## Mn2 N1 in P6₃/mmc, no. 194
LAK results
volume per atom: 8.9 Å^3/atom

## Sn5SiP6 in Cm
r2SCAN+rVV10 results
volume per atom: 25.6 Å^3/atom

## A15 Ta₃Sn, -2.4% biaxial strain in the (001) plane
PBEsol results
volume per atom: 17.7 Å^3/atom
observed: unstrained Ta3Sn (Pm-3n): volume 18.36 Å³/atom (diffraction)

## Ca4 Cu1 O6 Zn1 in C2/m, no. 12
PBEsol results
volume per atom: 12.4 Å^3/atom

## Ca1 O4 W1 in I4₁/a, no. 88, +1% uniaxial strain along [001]
HSE06 results
volume per atom: 13.2 Å^3/atom
observed: unstrained Ca1 O4 W1 (I41/a): volume 13.03 Å³/atom (diffraction)

## SbGaSSe2 in R3m
PET-OMat-S+D3(BJ) (machine-learned potential) results
volume per atom: 25.4 Å^3/atom

## F6 N1 O2 V1 in Cmmm, no. 65
HSE06+D3(BJ) results
volume per atom: 13.2 Å^3/atom

## tetragonal CHN in I4mm, at 3 GPa
vdW-DF-C09 results
volume per atom: 9.7 Å^3/atom

## zincblende CdS, +3% biaxial strain in the (111) plane
r2SCAN results
volume per atom: 26.3 Å^3/atom
observed: unstrained CdS (F-43m): volume 24.81 Å³/atom (diffraction)

## Al3 Ga1 P6 Sc2 in P31m, no. 157
LDA results
volume per atom: 21.6 Å^3/atom

## BaLi2Te2 in I4/mmm
HSE06 results
volume per atom: 28.3 Å^3/atom

## B2 C1 S1 in I4̄2d, no. 122
LDA results
volume per atom: 8.5 Å^3/atom

## In2GaAlN4 in R3m
PBEsol results
volume per atom: 13.1 Å^3/atom

## ScGeNO2 in Imma
HSE06 results
volume per atom: 9.9 Å^3/atom

## BaIrPdO6 in P312, -0.8% biaxial strain in the (0001) plane
MACE-MPA-0 (machine-learned potential) results
volume per atom: 15.7 Å^3/atom

## Ag1 Cd1 Cu1 Ge1 S4 in I4̄, no. 82
SOGGA results
volume per atom: 20.5 Å^3/atom

## Co1 Ge3 La1 in I4mm, no. 107
mBEEF results
volume per atom: 18.1 Å^3/atom
observed: volume 18.67 Å³/atom (diffraction)

## coesite (SiO₂), +2.4% biaxial strain in the (100) plane
BKS (force field) results
volume per atom: 11.9 Å^3/atom
observed: unstrained SiO2 (C2/c): volume 11.38 Å³/atom (diffraction)

## GaAl5Sb6 in Pmm2
PBEsol results
volume per atom: 29.2 Å^3/atom

## Cd1 F6 Mo1 in R3̄, no. 148
BEEF-vdW results
volume per atom: 15.9 Å^3/atom

## LaAuAs in I41md
PBEsol results
volume per atom: 23.3 Å^3/atom

## Ge2 O6 Ti1 in P3̄1m, no. 162
SevenNet-l3i5 (machine-learned potential) results
volume per atom: 9.9 Å^3/atom

## Cd3 Ti4 in P6/mmm, no. 191
PBEsol results
volume per atom: 18.0 Å^3/atom

## Hg1 Pt4 in R3̄m, no. 166
OFR2 results
volume per atom: 16.0 Å^3/atom

## C2 Hf1 Nb1 W1 in R3m, no. 160
r2SCAN results
volume per atom: 13.0 Å^3/atom

## CdSnAsSb in R3m
HSE06 results
volume per atom: 31.7 Å^3/atom

## V3SnO8 in Immm
HSE06 results
volume per atom: 10.2 Å^3/atom

## C7 Ge4 Sn1 in P3m1, no. 156
GFN1-xTB (tight binding) results
volume per atom: 11.3 Å^3/atom

## Al4 Ca1 Zn1 in F4̄3m, no. 216
PBEsol results
volume per atom: 19.3 Å^3/atom

## Au1 Mg1 N1 Ni2 in P4/mmm, no. 123
PBEsol results
volume per atom: 11.9 Å^3/atom

## Ag1 Ca1 Cd1 Y1 in F4̄3m, no. 216
OFR2 results
volume per atom: 24.6 Å^3/atom

## Mg1 Sb2 Sn2 in Cmc2₁, no. 36
optB88-vdW results
volume per atom: 30.4 Å^3/atom